| Compound | Space group | Method | Result | experiment |
|---|---|---|---|---|
| VP2O7 | P2_1, no. 4 | r2SCAN+U | volume 12.6 Å³/atom | volume 12.38 Å³/atom (diffraction) |
| KFeS2 | C2 | r2SCAN | largest atomic moment 3.41 μB; magnetisation 0.00 T; lead of parallel spins over the best other order -392 meV per magnetic atom | KFeS2 (C2/c): ordered moment 2.43 μB (powder, for Fe, neutron diffraction) |
| CsCl-type NaF | - | r2SCAN0 | calculated band gap 9.87 eV | NaF (NaCl structure, Fm-3m): band gap 11.6 eV |
| Tl3AuTeO5 | P-1 | r2SCAN+rVV10 | calculated band gap 1.64 eV | - |
| Na4NbS2F3 | R3m, no. 160 | HSE06+D3 | calculated band gap 1.76 eV | - |
| FeH2F5 | C2/c, no. 15 | r2SCAN | calculated least direct gap 2.94 eV | - |
| Tl3Bi2Mn2Cl13 | Cm, no. 8 | r2SCAN | net moment 0.00 μB/atom | - |
| Ca2FeIrO6 | P21/c | r2SCAN | volume 11.3 Å³/atom | - |
| Ni2MnCl6 | P-31m, no. 162 | r2SCAN+rVV10 | largest atomic moment 4.41 μB; magnetisation 0.00 T; lead of parallel spins over the best other order -3 meV per magnetic atom | - |
| LiAlGeSe4 | I-4 | r2SCAN+rVV10 | volume 24.9 Å³/atom | - |
| ordered Ba0.5Sr0.5PSe3 | Pc, no. 7 | r2SCAN+rVV10 | density 4.55 g/cm³; energy above competing phases 5 meV/atom; cohesive energy 3.92 eV/atom | - |
| LuPaO4 | C2/m, no. 12 | r2SCAN | calculated band gap 3.10 eV | - |
| LaMnSiN3 | C2/m, no. 12 | r2SCAN | volume 14.5 Å³/atom | - |
| Al7Se10 | R32, no. 155 | HSE06 | calculated least direct gap 2.99 eV; density 3.64 g/cm³ | - |
| monoclinic Li2FeSiO4 | P2_1/c, no. 14 | r2SCAN+U | calculated band gap 3.00 eV | - |
| V3Tc2F15 | C2, no. 5 | r2SCAN+U | volume 15.2 Å³/atom | - |